PbGe2SiO8 (Pmmm); hybrid DFT (HSE06); computed smallest direct gap: 1.734 eV
ordered In0.5Ga0.5N (Cm), [100] axis strained uniaxially by -0.8%; GLLB-SC; computed smallest direct gap: 1.058 eV; vs experimental value: In0.5Ga0.5N (alloy, wurtzite, P63mc): band gap 1.75 eV (film, 295 K, optical absorption)